DFT results

- TiTaC<sub>2</sub> (titanium tantalum carbide) (R-3m, No. 166), (0001) biaxial strain, ε = +0.5%: DFT-PBEsol cell volume per atom 10.5 Å^3/atom
- CoTi<sub>2</sub> intermetallic (Fm-3m, No. 225): EAM (force field) cell volume per atom 17.8 Å^3/atom; vs observed: CoTi2 (Fd-3m): volume 12.70 Å³/atom (diffraction)
- Ti<sub>2</sub>GeO<sub>6</sub> (C222, No. 21): DFT-PBE cell volume per atom 19.2 Å^3/atom
- KZnP (P63/mmc): DFT-PBE cell volume per atom 24.7 Å^3/atom; vs observed: volume 24.48 Å³/atom (diffraction)
- PbCdSe<sub>2</sub> (lead cadmium selenide) (R-3m, No. 166), at 1 gigapascals: DFT-r2SCAN cell volume per atom 25.7 Å^3/atom
- Na<sub>2</sub>K<sub>2</sub>OI<sub>2</sub> (I4/mmm, No. 139), (001) biaxial strain, ε = +2.4%: PET-OMAD-S+D3(BJ) (machine-learned potential) cell volume per atom 29.1 Å^3/atom
- BiScYLaO<sub>6</sub> (Pm, No. 6): MACE-MPA-0 (machine-learned potential) cell volume per atom 15.8 Å^3/atom
- Ga<sub>6</sub>AlAs<sub>7</sub> (gallium aluminum arsenide) (R3m, No. 160), uniaxial [1-100] strain of +3%: GFN1-xTB (tight binding) cell volume per atom 24.0 Å^3/atom
- WTaSSe3 (P3m1): r²SCAN+D3(BJ) cell volume per atom 20.7 Å^3/atom
- ordered Mg<sub>0.4</sub>Zn<sub>0.6</sub>O (I-4m2, No. 119): SevenNet-0 (machine-learned potential) cell volume per atom 12.4 Å^3/atom
- CoBaOSe (Cmcm, No. 63): DFT-PBE cell volume per atom 20.8 Å^3/atom
- PtAsF (P3m1, No. 156), at 2 gigapascals: rev-vdW-DF2 cell volume per atom 16.2 Å^3/atom
- MnFeCo<sub>3</sub>Ni<sub>3</sub> intermetallic (R-3m, No. 166), (0001) biaxial strain, ε = +0.8%: MEAM (force field) cell volume per atom 11.3 Å^3/atom
- ZrSi2GeO8 (P-1), at 12 GPa: PET-OMat-S (machine-learned potential) cell volume per atom 9.1 Å^3/atom
- CoNi2GeAl2 (P4mm), -2.4% uniaxial strain along [110]: DFT-PBE cell volume per atom 12.1 Å^3/atom
- Mg<sub>5</sub>CuO<sub>6</sub> (magnesium copper oxide) (Cmmm, No. 65): MACE-MPA-0 (machine-learned potential) cell volume per atom 9.6 Å^3/atom